DFT results

At the r²SCAN level, BiMg4Ga7Sn4N16 (1 0 2) (space group I-4) shows an E_surf of 1.9 J/m². According to r²SCAN, La3Mg4Si4 (space group Immm) has a bulk modulus of 64 GPa. According to RPBE, Y2GaAs (1 0 1) (space group Cmcm) (remark: on (101), C next to Ga and Y, O to Y, at a higher saddle than the lowest, with the bond at 1.33 Å) has a transition-state energy ETS for dissociative adsorption of CO2 with the RPBE functional of -0.49 eV. At the r²SCAN level, Cs2NaGaP2 (space group Ibam) shows a bulk modulus of 20 GPa. According to r²SCAN, the (11-24) surface of BaAgBi (space group P63/mmc) has an E_surf of 0.6 J/m². At the r²SCAN level, LiNbTeO6 (space group R3) shows a density of 5.26 g/cc, an energy relative to competing phases of -12 meV per atom and an atomisation energy per atom of 5.03 eV atom⁻¹. According to r²SCAN, Zr4TaC5 (space group I4/mmm) has a net magnetic moment μ of 0.0 μB/atom. At the r²SCAN level, Bi17W3O34 (space group P1) (species: O2) shows a decomposition energy per O2 released of 4.28 eV per molecule and a first-step weight loss due to O2 release of 5.5 %. At the r2SCANh level, CaCd7Be8O16 (space group I-4) shows a formation energy of -2.1 eV atom⁻¹. According to r²SCAN, La2Zn3Ga5 (space group P-4m2) has a density of 6.97 g/cc, an energy relative to competing phases of -8 meV per atom, an atomisation energy per atom of 3.24 eV atom⁻¹ and an electronic density of states at the Fermi level N(EF) of 0.22 per eV per atom. At the r²SCAN level, AuZn3 (0001) (space group P63/mmc) shows a WF of 4.6 eV. According to r2SCAN+rVV10, cubic perovskite CsCaF3 (space group Pm-3m) has a bulk modulus of 58 GPa. In experiments on CsCaF3 (Pm-3m), the bulk modulus is 50.9 GPa (from measured elastic constants). At the HSE06 level, hexagonal strontium nickelate (space group P63/mmc) shows a volume per atom of 12 Å³ per atom. At the PET-MAD level, Hf4N5 (0 0 1) (space group I4/m) shows a MLIP molecular adsorption energy of H2O (MLIP-relaxed structures) of -0.93 eV. According to r2SCAN+D4, Sb2Te3 (space group P-3m1) has a density of 6.18 g/cc. Measurements on Sb2Te3 (R-3m) find a density of 6.5 g/cm³ (300 K). At the a search for surface states (r2SCAN) level, Zr3O3N2 (space group Cmcm) (remark: may differ on a face or cut of like energy) shows a calculated extension of empty surface states into the gap from the conduction band edge of 0.00 eV, a calculated extension of filled surface states into the gap from the valence band edge of 0.21 eV and a calculated total extent of surface states into the band gap of 0.21 eV. According to r²SCAN, La3Pd4Zn4 (space group Immm) has a density of 8.13 g/cc, an energy relative to competing phases of -10 meV per atom, an atomisation energy per atom of 3.82 eV atom⁻¹ and an electronic density of states at the Fermi level N(EF) of 0.49 per eV per atom. At the HSEsol level, PbMg7Cd16Se16S8 (space group Pm) shows a volume per atom of 26 Å³ per atom. At the HSE06, as a correction to r2SCAN level, cubic scandium nitride (1 0 0) (atoms: as cut) shows a HSE06 depth of the valence band maximum below the vacuum level of 4.02 eV and an electron affinity χ calculated with HSE06 of 3.12 eV. According to r²SCAN, CsBiSiS4 (space group P21/c) has a shear elastic modulus of 10 GPa and a Young's modulus of 25 GPa. At the r²SCAN level, ReFe15Pt40 (space group P1) shows a net magnetic moment μ of 1.1 μB/atom. At the PBEsol ΔSCF, scaled to measurement level, LiYSiO4 (space group P21/c) shows an estimated energy of the first Ce³⁺ 4f–5d absorption band of 3.78 eV. According to r2SCAN+rVV10, the (11-22) surface of SbTe2 (space group P-3m1) has an E_surf of 0.2 J/m². At the r2SCAN+rVV10 level, K3Hg8In3 (space group Immm) shows a shear elastic modulus of 9 GPa and a Young's modulus of 24 GPa. At the r2SCAN+U level, Li24Mn3GeCl32 (space group I4/mmm) shows a formation energy of -1.9 eV atom⁻¹. According to r2SCAN+rVV10, cubic lutetia has a bulk modulus of 167 GPa. In the lab, it shows a bulk modulus of 144 GPa (powder, equation of state). According to r2SCAN+U, BaAu2O4 (space group I41/a) has a volume per atom of 15 Å³ per atom. Experimentally, BaAu2O4 (I41/a) has a volume of 15.14 Å³/atom (diffraction). According to r²SCAN, Pb2MgReO6 (space group Fm-3m) has a bulk modulus of 146 GPa. At the RPBE level, Pd6Au2Al (3 0 1) (space group P42/mnm) (remark: on (301), next to Al, Au and Pd) shows a dissociative chemisorption energy of O2 with fragments on neighbouring sites at the RPBE level of -2.15 eV. According to r²SCAN, Ba2LaTaO6 (space group C2/m) has a calculated band gap of 4.1 eV. At the PET-MAD level, tetragonal WSi2 (space group I4/mmm) (temperature: 1600) shows a difference between the highest and lowest coefficients of linear thermal expansion along the lattice axes over 300–1600 K, from molecular dynamics with a universal machine-learning interatomic potential of 4.6 10⁻⁶/K. At the HSE06 level, YCuS2 (space group P3m1) shows a calculated band gap of 2.4 eV.